Calculated properties

Formula & Space group & Case & Method & Remark & Result & observed \\
\hline
Co5Fe6Ni & Cmmm, orthorhombic & (010) slab, film 17.8 angstroms in thickness & DFT (PBEsol) & - & work function φ 4.94 eV & - \\
C11b CuHf2 & - & - & DFT (PBEsol) & - & lattice parameter along the a axis 3.137 Å; lattice parameter c 11.02 Å; density ρ 12.88 g/cm3; mean NN distance 2.805 Å; minimum nearest-neighbour distance 2.805 Å & a = 3.17, c = 11.133 Å (diffraction) \\
Cs2O6Rb2SeW & P3, trigonal & - & LAK & - & theoretical band gap 2.77 eV & - \\
Ge3Si & P3m1, trigonal & (11-20) slab, 12.0 Å layer with hydrogen surface passivation & hybrid DFT (HSE06) & - & theoretical band gap 1.51 eV & - \\
YSc2Al3N6 & C2 & neutral N interstitial, 36-atom cell, from the pure elements & SevenNet-l3i5 (machine-learned potential) & - & defect formation energy 0.85 eV & - \\
S2Te2TiW & P-6m2, hexagonal & - & DFT (LDA) & - & near-Fermi-level density of states (DOS, window half-width ≈ 0.4 eV) 0.534 states/eV per atom; maximum spin magnetic moment on a single atom 0.000 Bohr magnetons & - \\
RuCuAl4 & R-3m & - & DFT (PBEsol) & - & lattice parameter along the a axis 4.079 Å; lattice parameter c 20.26 Å & - \\
Au & - & - & DFT (PBEsol) & - & lattice parameter along the a axis 4.076 Å & a = 4.07 Å (fcc, 298 K) \\
CdSSeZn & Pmm2, orthorhombic & neutral S vacancy, 32-atom supercell, referenced to the pure elements & PET-OMat-S (machine-learned potential) & - & defect formation energy 2.62 eV & - \\
cubic antiperovskite ClNa3O & - & - & PBE0 & - & theoretical maximum bandgap in the neighbourhood of the Fermi energy 4.394 eV; theoretical ε(lowest unoccupied) − ε(highest occupied) 4.394 eV & - \\
3C-CSi & - & - & GW (G0W0 from PBE) & - & theoretical band gap 2.24 eV & band gap = 2.36 eV (3C, 300 K) \\
Al2SeTe & - & nanosheet & HSE06@PBE & doubtful & valence band maximum below the vacuum level 5.54 eV & - \\
Pt2S6Sn & - & Br at the S position (next to 1 Pt and 2 Sn) in a sheet, 1-in-18 replacement & HSE03 & doubtful & theoretical maximum bandgap in the neighbourhood of the Fermi energy 1.268 eV & - \\
Ga7PAs5Sb & Cm & neutral P-on-As antisite (site 3 of 5), 42-atom cell, from the pure elements & DFT (LDA) & doubtful: it includes the strain energy of another functional's geometry & defect formation energy -0.03 eV & - \\
SiYb & Cmcm, orthorhombic & (001) slab, film 9.6 angstroms in thickness & DFT (PBEsol) & - & near-Fermi-level density of states (DOS, window half-width ≈ 0.2 eV) 0.291 states/eV per atom & - \\
Mg4GeSiO8 & P3m1 & neutral O vacancy (site 3 of 4), 28-atom cell & HSE06@PBE & - & theoretical maximum bandgap in the neighbourhood of the Fermi energy 4.135 eV; theoretical ε(lowest unoccupied) − ε(highest occupied) 4.135 eV & - \\
S2ScSe2V & P3m1, trigonal & neutral S vacancy (next to 3 Sc), 24-atom supercell, referenced to the pure elements & PBE+D3(BJ) & - & defect formation energy 1.50 eV & - \\
CoNiPd & I4mm, tetragonal & - & EAM (force field) & without LO-TO splitting & highest phonon wavenumber at q = 0 (without LO–TO splitting) 255 cm^-1 & - \\
rutile (O2Ti) & - & (100) slab, film 4.6 angstroms in thickness & DFT (PBEsol) & - & surface energy σ 0.76 J/m² & O2Ti (rutile, P42/mnm): mean surface energy = 2.2 J/m² (calorimetry) \\
AsFeGaMn & P21, monoclinic & (001) slab, film 14.0 angstroms in thickness & DFT (LDA) & doubtful: it includes the strain energy of another functional's geometry & surface energy σ 1.90 J/m² & - \\
BiPtY & F-43m, cubic & (110) slab, film 4.8 angstroms in thickness & DFT (PBE) & - & valence band maximum below the vacuum level 3.46 eV & - \\
chalcopyrite AgInTe2 & - & (110) slab, film 9.1 angstroms in thickness & SevenNet-0 (machine-learned potential) & - & surface energy σ 0.21 J/m² & - \\
Sn4Se3S & Pm-3m & - & DFT (PBEsol) & - & highest phonon frequency at q = 0 for the cell used in the calculation 96.20 cm^-1 & - \\
CrRe2 & P-3m1, trigonal & (0001) slab, film 19.7 angstroms in thickness & MACE-MPA-0 (machine-learned potential) & - & surface energy σ 2.26 J/m² & - \\